Calculated properties

compound	space group	system	functional	remark	result	experiment
delta-NbN	-	-	LAK	-	orientation-averaged shear modulus G 125 GPa; isotropic Young's modulus 329 GPa; polycrystalline Poisson's ratio ν 0.318; elastic stiffness coefficient c11 652 GPa; elastic stiffness coefficient c12 126 GPa; elastic stiffness coefficient c13 126 GPa	shear modulus = 165 GPa (Voigt average of elastic constants measured by neutron scattering), Young's modulus = 400 GPa (sound velocity), Poisson's ratio = 0.26 (sound velocity), C11 = 608 GPa (295 K, neutron scattering), C12 = 134 GPa (295 K, neutron scattering)
TlSe-type TlInSe₂	-	-	DFT (PBE)	-	elastic stiffness coefficient c33 67.9 GPa; elastic stiffness coefficient c44 8.4 GPa; elastic stiffness coefficient c66 8.7 GPa	C33 = 83.54 GPa (single crystal, ultrasonic pulse-echo overlap), C44 = 11.88 GPa (single crystal, ultrasonic pulse-echo overlap), C66 = 11.24 GPa (single crystal, ultrasonic pulse-echo overlap)
α-MoSi2	I4/mmm	-	revPBE	-	bulk modulus K 201 GPa	bulk modulus = 191.8 GPa (tetragonal, sample density 5.991 g/cm3, about 96% dense)
half-Heusler ZrCoSb	#216	-	r2SCAN+rVV10, corrected for spin-orbit coupling	-	E_form -0.8 eV per atom	-
vacancy-ordered double perovskite Rb₂SnBr₆	-	-	r2SCAN+D4	-	E_form -1.4 eV per atom	-
berthierite (FeSb₂S₄)	-	-	PBE+D3	-	longitudinal sound velocity 4.50 km/s; transverse sound speed cT 2.54 km/s; Debye temperature 312 K	Debye temperature = 247 K (orthorhombic berthierite, ceramic, calorimetric, heat capacity below 6 K)
rock-salt BaS	-	-	MS2	-	orientation-averaged shear modulus G 26.1 GPa; isotropic Young's modulus 65.7 GPa; polycrystalline Poisson's ratio ν 0.257; elastic stiffness coefficient c11 99.7 GPa; elastic stiffness coefficient c12 17.7 GPa; elastic stiffness coefficient c13 17.7 GPa	-
galenobismutite (PbBi₂S₄)	-	-	revPBE	it relaxed far from the starting structure	unit-cell edge length a 12.755 Å; b 4.093 Å; c lattice constant 15.119 Å	a = 11.79, b = 14.59, c = 4.1 Å (orthorhombic galenobismutite, Pnam, Pnam setting, X-ray diffraction, on the paper's own axes)
rhombohedral Sb₂Te₃	-	-	DFT-LDA	-	orientation-averaged shear modulus G 27.7 GPa; isotropic Young's modulus 68.6 GPa; polycrystalline Poisson's ratio ν 0.239; elastic stiffness coefficient c11 87.2 GPa; elastic stiffness coefficient c12 21.5 GPa; elastic stiffness coefficient c13 30.8 GPa	shear modulus = 18 GPa (polycrystal, 300 K, resonant ultrasound), Young's modulus = 45 GPa (polycrystal, 300 K, resonant ultrasound)
hexagonal VSi₂	-	-	r2SCAN+rVV10	-	longitudinal sound velocity 9.28 km/s; transverse sound speed cT 5.88 km/s; Debye temperature 831 K	longitudinal speed of sound = 8.76 km/s (by ultrasonic measurement), transverse speed of sound = 5.54 km/s (by ultrasonic measurement), Debye temperature = 560 K (calorimetric)
cubic Hf₃N₄	-	-	BLYP	-	elastic stiffness coefficient c33 222 GPa; elastic stiffness coefficient c44 33.9 GPa; elastic stiffness coefficient c66 33.9 GPa	-
rock-salt VO	#225	at the r2SCAN+U geometry	G0W0@r2SCAN	-	computed lowest direct bandgap 2.68 eV	-
rhombohedral B4C	R-3m	-	revPBE	-	longitudinal sound velocity 13.6 km/s; transverse sound speed cT 8.46 km/s; Debye temperature 1412 K	longitudinal speed of sound = 13.89 km/s (ceramic, hot pressed, 97% purity, 99% dense, average of seven samples, ultrasonic pulse-echo), transverse speed of sound = 8540 m/s (300 K), Debye temperature = 1480 K (polycrystal, from elastic constants, ultrasonic pulse-echo overlap)
cubic BP	-	structure relaxed with r2SCAN+D4	r2SCAN meta-GGA	-	high-frequency relative permittivity 8.74	electronic permittivity = 7.8 (300 K)
GdFeO3	Pnma	-	r2SCAN0	-	E_form -3.0 eV per atom	formation enthalpy = -1360 kJ/mol, or -2.82 eV/atom (298.15 K, solid-state electrochemical cells and DSC)
Cd₂SnO₄	#55	-	HSE06, corrected for spin-orbit coupling	-	E_form -1.3 eV per atom	-